Computed values

According to DFT-PBEsol, a free-standing 2D crystal of NbSe2 has a lattice constant a of 3.423 Å and a height between the outermost atoms of 3.340 Å.
At the DFT-PBE level, a (010)-oriented Ni2AuAg surface [C2/m, monoclinic] (5.5 Å thin film) shows a mean distance to the nearest neighbour of 2.518 Å, a distance between the film's outermost nuclei of 4.507 Å and a shortest distance between two atoms of 2.430 Å.
According to DFT-PBEsol, Ga substituting for Si (site 4 of 5) in GeSi5N8 [Pm] (20% Ga) has a calculated widest gap near the Fermi level of 3.622 eV and a calculated gap between filled and empty levels of 0.000 eV.
In the lab, bulk In0.5Ga0.5As (alloy, F-43m) shows a band gap of 0.75 eV. According to DFT-PBE, a (100)-oriented ordered In0.5Ga0.5As surface [C2, monoclinic] (14.8 Å thin film) has a calculated smallest direct gap of 0.561 eV.
According to DFT-r2SCAN, a sheet of InGaS2 (remark: doubtful) has an electron affinity of 4.24 eV.
At the PET-MAD-S 1.6 (machine-learned potential) level, a (11-20)-oriented TiWN surface [P3m1, trigonal] (7.5 Å thin film) shows a surface energy of 3.06 J/m2.
At the DFT-PBEsol level, a (110)-oriented Li2PdGa surface [F-43m, cubic] (6.4 Å thin film) shows a mean distance to the nearest neighbour of 2.513 Å, a distance between the film's outermost nuclei of 4.756 Å and a shortest distance between two atoms of 2.409 Å.
According to r2SCAN+rVV10, WTi3O8 [Cmmm, orthorhombic] (remark: doubtful) has a density of states within about 0.4 eV of the Fermi level of 0.477 states/eV per atom.
According to DFT-r2SCAN, a neutral Ag vacancy in B2 ScAg [Pm-3m] (32-atom cell, Sc-rich) has a formation energy of 0.91 eV.
At the DFT-PBEsol level, the neutral point defect V_Ge in a sheet of GeBiSbTe4 (supercell size: 28 atoms) (remark: doubtful) shows a work function of 5.22 eV.
According to DFT-PBE, Cd2Zn5O7 [R3m, rhombohedral] has a lattice constant a of 3.343 Å and a lattice constant c of 58.54 Å.
At the DFT-PBEsol level, the neutral point defect C_Al (site 3 of 4) in Al8BC5 [R-3m, rhombohedral] (supercell size: 42 atoms) shows a mean outward shift of the defect site's first shell of neighbours of -0.247 Å and a largest shift of a host atom of 0.417 Å.
According to PBE+D3(BJ), a free-standing 2D crystal of orthorhombic Ta2NiSe5 (1-layer slab) has a cleavage energy of 0.49 J/m2.
According to DFT (LDA), a (11-20)-oriented In2Al3As4Sb surface [R3m, rhombohedral] (8.4 Å thin film) has an electron affinity of 4.16 eV.
At the DFT-r2SCAN level, a (001)-oriented Li4NH surface [I41/a, tetragonal] (7.4 Å thin film) (remark: doubtful) shows a shortest distance between two atoms of 1.845 Å.
At the DFT-r2SCAN level, Cl substituting for O (site 2 of 3) in Te2GeO6 [P21/c] (1 in 24) (remark: doubtful: it includes the strain energy of another functional's geometry) shows a substitution energy of 2.39 eV.
At the SevenNet-l3i5 (machine-learned potential) level, the point defect Zn_In in InBi [P4/nmm, tetragonal] (sublattice concentration 1/16) shows a substitution energy of 0.33 eV.
At the DFT-r2SCAN level, Mg8O7N [Fmmm, orthorhombic] (dopants close together) shows a net spin moment of the cell of 2 μB, a largest spin moment on one atom of 0.575 μB and an interaction energy of the pair (negative for attraction) of -0.744 eV.
At the DFT-r2SCAN level, Mo6AlPt [Pm-3, cubic] (remark: doubtful: it includes the strain energy of another functional's geometry) shows a formation energy of -0.19 eV/atom.
According to DFT-PBEsol, Se substituting for I in LiCu3I4 [P-43m] (1 in 16) has a lattice constant a of 5.992 Å, a mean distance from the doped site to its 4 nearest neighbours of 2.340 Å and a change in volume per atom of -1.673 %.
When CaCO3 (R-3c) is measured, a = 4.988, c = 17.058 Å (295 K, diffraction) and the density is 2.7 g/cm³ (298 K). At the DFT-PBEsol level, calcite CaCO3 [R-3c, rhombohedral] shows a lattice constant a of 5.007 Å, a lattice constant c of 16.86 Å, a density of 2.725 g/cm³, a mean distance to the nearest neighbour of 1.506 Å and a mean distance from Ca to its 6 nearest neighbours of 2.350 Å.
At the DFT-PBEsol level, MgCdZnS3 [P3m1, trigonal] shows a lattice constant a of 3.676 Å and a lattice constant c of 9.023 Å.
At the DFT (LDA) level, a (110)-oriented TiMoSi4 surface [F222, orthorhombic] (4.0 Å thin film) shows a mean distance to the nearest neighbour of 2.516 Å, a distance between the film's outermost nuclei of 2.308 Å and a shortest distance between two atoms of 2.479 Å.
According to PW91, SrPb2MgNb2O9 [P-3m1, trigonal] has a mean electron effective mass of 0.67 m_e.